DFT results

Formula  Space group  Theory  Result  observed
tetragonal Ta₂MoC₂Si  No. 107  rev-vdW-DF2  theoretical band gap 0.00 eV  -
As2Se3  C2/m  PET-OMat-S+D3(BJ) (machine-learned potential)  volume 23.2 Å³ per atom  volume 23.13 Å³/atom (diffraction)